First-principles data

KNa2AgO2 (I4mm) / PBEsol+D4 / volume per atom 17.9 Å³ per atom
SnSi2Ge3 (Imm2), -3% uniaxial strain along [010] / DFT (PBEsol) / volume per atom 23.0 Å³ per atom
WV3O8 (Cmmm, orthorhombic) / MACE-MPA-0 (machine-learned potential) / volume per atom 11.1 Å³ per atom
GaBP2 (P-6m2, hexagonal) / rVV10 / volume per atom 21.1 Å³ per atom
KScZr2O6 (Amm2) / MACE-MPA-0 (machine-learned potential) / volume per atom 14.8 Å³ per atom
PtPdSi2 (P21/m, monoclinic), [100] axis strained uniaxially by -1% / DFT (PBEsol) / volume per atom 14.7 Å³ per atom
GeSi3O8 (C2), -1.2% biaxial strain in the (001) plane / PET-OMAD-S (machine-learned potential) / volume per atom 14.3 Å³ per atom
low-cristobalite AlPO4 (C2221) / SevenNet-0 (machine-learned potential) / volume per atom 15.8 Å³ per atom; vs lab value: AlPO4 (P3121): volume 12.89 Å³/atom (diffraction)
InGaAl2P4 (R3m, rhombohedral), [0001] axis strained uniaxially by +0.75% / GFN1-xTB (tight binding) / volume per atom 22.8 Å³ per atom
V2O5 (I4/mmm) / PET-OMAD-S (machine-learned potential) / volume per atom 15.2 Å³ per atom; vs lab value: V2O5 (Pmmn): volume 12.65 Å³/atom (diffraction)
Ruddlesden-Popper Sr2SnO4 (I4/mmm, tetragonal) / CHGNet 0.3.0 (machine-learned potential) / volume per atom 15.4 Å³ per atom
TiGeSi (C2/c), +1% uniaxial strain along [001] / MACE-MPA-0 (machine-learned potential) / volume per atom 15.1 Å³ per atom
Zr2MoRu3Si3 (Amm2, orthorhombic), [100] axis strained uniaxially by -1% / DFT (r2SCAN) / volume per atom 15.2 Å³ per atom
Zn4SbAs (P4mm, tetragonal) / PET-MAD-S 1.6 (machine-learned potential) / volume per atom 18.8 Å³ per atom
Zr2SiGeO8 (Pmmm, orthorhombic) / PET-MAD-S 1.6+D3(BJ) (machine-learned potential) / volume per atom 10.8 Å³ per atom
YSc2InN4 (I-4m2, tetragonal), +0.75% (001) biaxial strain / r2SCAN+D3(BJ) / volume per atom 12.6 Å³ per atom